the gallium aluminum phosphide Ga4AlP5 (No. 160) was studied in DFT (PBEsol), where its S-wave velocity of the polycrystalline material equals 3.689 km/s and its Debye temperature from elastic constants equals 447.9 K. Within DFT (PBEsol), Zr2CN (No. 123) is found to have an atomic volume of 12.3 Å³/atom. Within DFT (PBE), the Ni-Au-In-Sn compound Ni2Au2In3Sn3 (No. 156) (-0.8% isotropic strain within the (10-10) plane) is found to have a N(E) within ~0.2 eV of EF of 0.325 states/eV per atom. B2 RhAl (Pm-3m) (at 2.5 GPa) was studied in DFT (PBEsol), where its N(E) within ~0.2 eV of EF equals 0.259 states/eV per atom, its average Fermi velocity equals 5.837 10⁵ m/s and its melting temperature Tm equals 2780 K. When RhAl (Pm-3m) at ambient pressure is measured, the melting point is 2333 K (phase-diagram study by thermal analysis). Within DFT (PBEsol), the niobium vanadium oxide NbVO5 (No. 8) ((001) plane strained biaxially by +1.6%, remaining dimensions unchanged) is found to have a calculated energy gap of 1.61 eV. Within PBE+D3(BJ), wurtzite magnesium telluride is found to have an atomic volume of 33.0 Å³/atom. In experiments on it, the volume is 32.42 Å³/atom (diffraction). Within DFT (r2SCAN), CdIn2S4 (Fd-3m) is found to have a CBM effective mass of 0.13 m₀. Measurements on it find an electron mass of 0.19 m_e (single crystal, density-of-states mass from Seebeck and Hall measurements). the potassium bismuth fluoride KBiF4 (No. 65) was studied in RPBE, where its calculated energy gap equals 3.14 eV.